DFT results

orthorhombic ZnSb (Pbca) by PBE0 → isotropic shear modulus 34.9 GPa, isotropic Young's modulus 86.4 GPa, isotropic Poisson's ratio 0.237, elastic constant C11 98.6 GPa, elastic constant C12 32.6 GPa, elastic constant C13 31.6 GPa [measured: shear modulus 32.16 GPa (single crystal, 300 K, Hill average of ultrasonic elastic constants), Young's modulus 80.6 GPa (single crystal, 300 K, Hill average of ultrasonic elastic constants), Poisson's ratio 0.253 (single crystal, 300 K, Hill average of ultrasonic elastic constants)]
rock-salt EuS (Fm-3m) by r²SCAN+rVV10 (remark: the same as without the splitting, since it is a metal in r²SCAN+rVV10) → highest phonon at Γ with LO-TO splitting 206 cm⁻¹ [measured: zone-centre LO phonon 266 cm⁻¹ (300 K)]
SmRh2 (Fd-3m) by revTPSS → volume 17.7 Å³ per atom [measured: volume 17.61 Å³/atom (diffraction)]
D022 NbAl3 (I4/mmm) by HSE06 → volume 15.7 Å³ per atom
2H-SnS2 by optB86b-vdW → elastic constant C33 27.8 GPa, elastic constant C44 10.1 GPa, elastic constant C66 45.0 GPa [measured: C33 39 GPa (2H (also labelled 1T), trigonal berndtite, single crystal, 295 K, rho*v_L^2 from time-domain Brillouin scattering velocity)]
tetragonal Fe2B (I4/mcm) by r²SCAN+D3 → lattice constant a 5.071 Å, lattice constant c 4.218 Å [measured: a = 5.109, c = 4.249 Å]
Fe2MgO4 (Imma) by HSEsol → electronic permittivity 4.76
alpha-FeP4 by PBE+D3 → volume 14.0 Å³ per atom [measured: FeP4 (C2221): volume 14.13 Å³/atom (diffraction)]
zinc-blende HgSe (F-43m) by r²SCAN+rVV10 → isotropic shear modulus 12.6 GPa, isotropic Young's modulus 34.9 GPa, isotropic Poisson's ratio 0.391, elastic constant C11 61.8 GPa, elastic constant C12 49.2 GPa, elastic constant C13 49.2 GPa [measured: shear modulus 14.8 GPa (isotropic average of measured elastic constants), Poisson's ratio 0.361 (isotropic average of measured elastic constants), C11 69 GPa (0 K, 10 MHz ultrasonic pulse-echo), C12 43.07 GPa (300 K, 10 MHz ultrasonic pulse-echo)]
cubic CsSnCl3 (Pm-3m) by BEEF-vdW → formation energy -1.63 eV per atom
rock-salt LiCl (Fm-3m) by HSEsol (remark: of the electrons alone, at long wavelengths) → refractive index 1.71, birefringence 0.000 [measured: refractive index 1.662 (NaCl type, at 589 nm, 291 K)]
Cs5P5Se12 (P-4) by vdW-DF2 → volume 36.9 Å³ per atom [measured: volume 33.46 Å³/atom (292 K, diffraction)]
GaSb, on the r2SCAN+rVV10 structure by r²SCAN+rVV10 with independent particles and G0W0's gap (remark: at long wavelengths) → refractive index 3.68, birefringence 0.000 [measured: refractive index 3.7 (single crystal, at 4300 nm)]
cubic elpasolite MnKCs2F6 by rev-vdW-DF2 → net magnetic moment 0.40 μB per atom
L21 SnMnPd2 by PBE → net magnetic moment 1.05 μB per atom [measured: saturation moment per atom 1.058 μB (saturation magnetisation)]
half-Heusler ZnLiP by r²SCAN+D4 → formation energy -0.65 eV per atom
chalcopyrite CdGeAs2 by PBEsol → volume 25.0 Å³ per atom
scheelite-type NaIO4 by BLYP → lattice constant a 5.481 Å, lattice constant c 12.645 Å [measured: a = 5.32, c = 11.93 Å (scheelite type)]
ZnTmCsTe3 (Cmcm) by RPBE → lattice constant a 4.485 Å, lattice constant b 17.924 Å, lattice constant c 11.837 Å [measured: a = 4.347, b = 16.712, c = 11.516 Å (153 K, diffraction, on the paper's own axes)]
spinel CdTm2S4 by r²SCAN0 → lattice constant a 11.092 Å [measured: a = 11.1 Å (spinel)]
LuNi (Pnma) by vdW-DF2 → formation energy -0.60 eV per atom [measured: formation enthalpy -95 kJ/mol, or -0.49 eV per atom (give or take 0.023, by high-temperature direct synthesis calorimetry)]
B-type Sm2O3 by rVV10 → formation energy -3.61 eV per atom [measured: formation enthalpy -3.7801 eV/atom (monoclinic, 298 K)]
rock salt VO (Fm-3m) by r²SCANh → calculated band gap 2.89 eV
Mo2C (Pbcn) by r²SCAN → volume 12.4 Å³ per atom